Calculated properties

Compound & Theory & K_0 [GPa] & experimental value \\
\hline
B1 lead(II) selenide & SevenNet-0 (machine-learned potential) & 41 & bulk modulus = 54.1 GPa \\